Computed values

| formula | space group | system | lab value | functional | remark | result |
|---|---|---|---|---|---|---|
| trigonal ZrTaSnSe6 | P3m1, no. 156 | +0.5% uniaxial strain along [11-20] | - | DFT-LDA | - | density of states within about 0.2 eV of the Fermi level 0.315 states/eV per atom |
| cubic Ru3HgC | Pm-3m, no. 221 | -1% uniaxial strain along [110] | - | DFT (PBE) | - | theoretical band gap 0.00 eV |
| orthorhombic V9FeO15F5 | Amm2, no. 38 | - | - | PBE+U | - | largest spin moment on one atom 4.310 μB |
| WMoS4 | - | nanosheet, +1.5% biaxial strain in its plane | - | GFN1-xTB (tight binding) | - | theoretical smallest direct gap 1.553 eV |
| SnGeSi6 | R3m | - | - | DFT (PBE) | without LO-TO splitting | top optical phonon 464 cm⁻¹ |
| tetragonal yttrium oxide iodide | P4/nmm, no. 129 | - | - | optB88-vdW | - | mean electron mass 1.55 electron masses |
| orthorhombic SiGe | Pmma, no. 51 | +2.4% biaxial strain in the (100) plane, other dimensions held | Si0.5Ge0.5 (alloy, amorphous): optical gap 1.43 eV (film, hydrogenated a-Si,Ge:H, about 50 at.% Ge, magnetron sputtered, Tauc plot) | PW91 | doubtful: the gap is so narrow that the bands may be crossed or inverted | theoretical band gap 0.08 eV |
| cubic strontium titanium oxide | Pm-3m, no. 221 | +1.6% uniaxial strain along [110] | unstrained SrTiO3 (Pm-3m): volume 11.91 Å³/atom (diffraction) | DFT-LDA | - | volume 11.6 Å³ per atom |